DFT results

According to r2SCAN0, cubic BaSnO3 in Pm-3m has a static εr of 16.5. Experimentally, it has a static permittivity of 20 (perovskite, ceramic, 293 K, at 1 MHz).
According to LDA, CaCuP2O7 in P21/c has a static εr of 8.6. Experimentally, it has a static permittivity of 7.33 (ceramic, microwave frequency).
According to r2SCAN+D4, CdO in Fm-3m has a static εr of 16.9. When it is measured, the static permittivity is 21.9.
According to PBE0, langasite-type TaGa3Sr3Si2O14 has a static εr of 13.4. As measured, it has a static permittivity of 11.8 (langasite type, single crystal, along a, 298 K).
According to HSE, perovskite MnRbF3 has a static εr of 8.6. Experimentally, MnRbF3 (Pm-3m) has a static permittivity of 9.02 (300 K, from infrared reflection analysis, infrared reflectivity).
At the GGA-PBE level, alpha-Li3BO3 shows a static εr of 7.3. Experiment gives it a static permittivity of 5 (ceramic, microwave frequency, sintered at 600 C).
According to r2SCAN+D4, ilmenite TiMgO3 has a static εr of 17.7. In the lab, it shows a static permittivity of 16 (ceramic, at 1 MHz).
At the HSE06+D3 level, NiO in #225 (remark: D3 may have made this false) shows a static εr of 11.8. Experiment gives it a static permittivity of 11.9 (cubic).